Simulation summary

Au<sub>3</sub>YO<sub>6</sub> (Pmmn)
functional: r²SCAN+rVV10
formation enthalpy: -1.16 eV per atom

TlAgHg2Si2O2F12 (P1, No. 1)
functional: HSEsol
formation enthalpy: -2.25 eV per atom

Ag<sub>4</sub>Pd<sub>5</sub>Cr (R-3m)
functional: r²SCAN
formation enthalpy: -0.08 eV per atom

Co<sub>2</sub>AgO<sub>4</sub> (Imma)
functional: r²SCAN+U
formation enthalpy: -0.84 eV per atom

NaNi3O6 (C2/m)
functional: r²SCAN+U+rVV10
formation enthalpy: -1.01 eV per atom

Sn<sub>2</sub>SrSe<sub>5</sub> (Pccn)
functional: r²SCAN
formation enthalpy: -0.87 eV per atom

RuMg (C2)
functional: r²SCAN
formation enthalpy: -0.06 eV per atom

In<sub>2</sub>Ca<sub>2</sub>SrN<sub>4</sub> (Cm)
functional: r²SCAN
formation enthalpy: -0.62 eV per atom

AlIr<sub>4</sub>RhSc<sub>2</sub>B<sub>2</sub> (P4/mbm)
functional: r²SCAN
formation enthalpy: -1.01 eV per atom

NiCo<sub>3</sub>Cr<sub>6</sub>Si<sub>2</sub>C<sub>2</sub> (Pmm2)
functional: r²SCAN
formation enthalpy: -0.02 eV per atom

yttrium monoarsenide (F-43m)
functional: HSE
formation enthalpy: -1.21 eV per atom
observed: YAs (Fm-3m): formation enthalpy -324 kJ/mol (298 K, thermochemical tables)

Ti<sub>2</sub>ZrC (P2/m)
functional: r²SCAN
formation enthalpy: -0.53 eV per atom